Simulation summary

Ag2NiSn (Pm, monoclinic) ((001) plane strained biaxially by +0.75%) was studied in PBEsol, where its cell length a equals 5.232 Å, its b-axis length equals 4.479 Å, its c equals 5.602 Å, its crystal density equals 9.947 g cm⁻³, its mean distance to the closest neighbouring atom equals 2.685 Å and its shortest Sn–neighbor distance in the first coordination shell equals 2.619 Å.
ordered Nb0.75Ta0.25O2 (C222, orthorhombic) (at a pressure of 16 GPa) was studied in r2SCAN, where its cell length a equals 5.596 Å, its b-axis length equals 8.440 Å, its c equals 5.605 Å, its crystal density equals 7.372 g cm⁻³, its mean distance to the closest neighbouring atom equals 1.966 Å and its shortest O–neighbor distance in the first coordination shell equals 1.936 Å.
Ba2S3 (I41md) (+4.5% uniaxial strain along [001]) was studied in PBEsol, where its cell length a equals 5.783 Å, its c equals 16.63 Å, its crystal density equals 4.429 g cm⁻³, its mean distance to the closest neighbouring atom equals 2.649 Å, its shortest S–neighbor distance in the first coordination shell equals 2.106 Å and its maximum first-shell S–neighbour separation r_max equals 3.342 Å. Measurements on unstrained Ba2S3 (I41md) find a = 6.112, c = 15.95 Å (experimental cell quoted from ICSD 70058) and a density of 4.13 g/cm³ (single crystal, X-ray density, X-ray diffraction).
α-sodium molybdate ((111) plane strained biaxially by +1.5%) was studied in PBE, where its cell length a equals 9.275 Å, its crystal density equals 3.430 g cm⁻³, its mean distance to the closest neighbouring atom equals 1.972 Å, its shortest Na–neighbor distance in the first coordination shell equals 2.420 Å, its maximum first-shell Na–neighbour separation r_max equals 2.463 Å and its lattice strain Δd/d_0 of the (111) planes equals -1.126 %. In experiments on unstrained Na2MoO4 (cubic, H1_1 type, Fd-3m), the density is 3.6 g/cm³. In experiments on unstrained Na2MoO4 (spinel, Fd-3m), a = 9.108 Å (298 K).
Within r2SCAN, ordered Ge0.25Si0.75O2 (C2/m, monoclinic) ((010) plane strained biaxially by -1%) is found to have a cell length a of 8.382 Å, a b-axis length of 5.484 Å, a c of 4.202 Å, a crystal density of 4.898 g cm⁻³, a mean distance to the closest neighbouring atom of 1.776 Å and a shortest Ge–neighbor distance in the first coordination shell of 1.857 Å.
Within r2SCAN, anti-rutile dititanium nitride is found to have a cell length a of 4.943 Å, a c of 3.028 Å, a crystal density of 4.927 g cm⁻³ and a mean distance to the closest neighbouring atom of 2.075 Å. Measurements on Ti2N (P42/mnm) find a = 4.945, c = 3.034 Å (rutile) and a density of 4.913 g/cm³ (X-ray density).
Al2Bi3In2P (Pmm2, orthorhombic) ((010) plane strained biaxially by -1.2%) was studied in PBEsol, where its cell length a equals 4.418 Å, its b-axis length equals 8.999 Å, its c equals 6.213 Å, its crystal density equals 6.329 g cm⁻³, its mean distance to the closest neighbouring atom equals 2.609 Å and its shortest Bi–neighbor distance in the first coordination shell equals 2.715 Å.
Within PBE, CGeSi2 (P3m1, trigonal) ((11-20) plane strained biaxially by -0.8%) is found to have a cell length a of 3.464 Å, a c of 11.71 Å, a crystal density of 3.814 g cm⁻³, a mean distance to the closest neighbouring atom of 2.058 Å, a shortest C–neighbor distance in the first coordination shell of 1.892 Å and a maximum first-shell C–neighbour separation r_max of 2.085 Å.